## Ba₂Hf₁₃O₂₂ (barium hafnium oxide) (Cmce), in the Ba₂Ti₁₃O₂₂ lattice
N12-SX results
calculated band gap: 0.0 eV

## Pt-Cu-In compound PtCu₆In (P6̄m2), at 2.5 GPa
MACE-MPA-0 (machine-learned potential) results
cell volume per atom: 13 Å³/atom

## PdF2-type NiF2 (Pa-3), spins up-up-down-down
GW (G0W0@r²SCAN) results
calculated direct band gap: 6.540 eV
measured: NiF2 (P42/mnm): band gap 9.0 eV

## RbTaCl6 (C2/m)
vdW-DF-C09 results
cell volume per atom: 27 Å³/atom

## Ge1 Sn11 (P31m)
r2SCAN results
formation energy per atom: 0.0 eV/atom

## Ti-Au-Zn compound TiAu₂Zn (P4/mmm)
PBEsol results
cell volume per atom: 16 Å³/atom

## Rb3N (Pm-3m)
LDA results
K_0: 11 GPa

## C₁₈H₁₀Cl₂N₂O₄ (P2₁/c)
PET-OMAD-S+D3(BJ) (machine-learned potential) results
cell volume per atom: 10 Å³/atom
measured: volume 10.73 Å³/atom (300 K, diffraction)

## Sn2Ge2SSe3 (I4/mmm), at 1 GPa
MACE-MPA-0 (machine-learned potential) results
cell volume per atom: 24 Å³/atom

## As1 C2 Ti3 (P6₃/mmc), -3% (101̄0) biaxial strain, out-of-plane dimension fixed
r2SCAN results
mean nearest-neighbour distance: 2.169 Å
shortest Ti–X distance (X in the first shell): 2.075 Å
distance from titanium to the furthest atom in its first coordination sphere: 2.204 Å

## Bi1 Cd2 Cs4 Mg2 Sb3 (Fmm2), at 1.5 GPa
r2SCAN results
calculated direct band gap: 0.557 eV

## Ca₃Cr₂O₇ (calcium chromium oxide) (I4/mmm)
PBEsol results
remark: not the ground state
cell volume per atom: 11 Å³/atom

## Fe-Co-Ni compound Fe₃Co₃Ni (I4mm)
EAM (force field) results
remark: without LO-TO splitting
highest phonon wavenumber at q = 0 (without LO–TO splitting): 299 cm-1

## CaAgAs (I41md)
LDA results
calculated band gap: 0.0 eV

## S5 Te3 V3 Zr1 (P3m1), in the ZrMo₃S₅Te₃ lattice
HSE06+D3(BJ) results
net magnetization: 0.3 μB per atom

## Mg6 Pb2 S1 Se4 Te3 (Fmm2)
HSE06 results
a: 8.754 Å
lattice parameter b: 8.878 Å
c: 25.78 Å
volumetric mass density: 4.280 g/cm3
mean nearest-neighbour distance: 2.647 Å
shortest Te–X distance (X in the first shell): 2.762 Å

## Pb₄Sn₃S₇ (lead tin sulfide) (Imm2), -1.5% uniaxial strain parallel to [100]
HSE12 results
calculated band gap: 0.2 eV

## As2 Nb3 P2 Ta1 (Cm)
r2SCAN results
cell volume per atom: 17 Å³/atom

## δ-GaSe (P63mc)
TASK results
calculated band gap: 2.3 eV
measured: GaSe (P63mc): band gap 2.3 eV (film, 3 layers, 77 K, scanning tunnelling spectroscopy)

## YCu2AlGa (I4mm), at 15 GPa
PBEsol results
volume strain ε_V: -10.97 %

## Br10 Cl2 Cs3 Ir2 Rb1 (Pmm2), at 8 GPa
HSE06 results
remark: doubtful: the run may have ended in a false, metastable or unconverged electronic or spin state
net magnetization: 0.0 μB per atom

## SnS2 (R-3m), +2.4% uniaxial strain along [1-100]
SevenNet-0+D3(BJ) (machine-learned potential) results
ΔE vs. the undeformed cell: 3.507 meV/atom
σ (uniaxial, tension positive): 2.059 GPa

## Mo6AgSe8 (R-3)
r2SCAN results
mean density of states in a window of roughly ±0.4 eV centred on E_F: 0.547 states/eV per atom

## Bi2 Pd2 Sb1 Sn1 (Cm)
PET-MAD-S 1.6 (machine-learned potential) results
remark: doubtful: it relaxed to a cell whose proportions differ from the given one's by over 8%
K_0: 57 GPa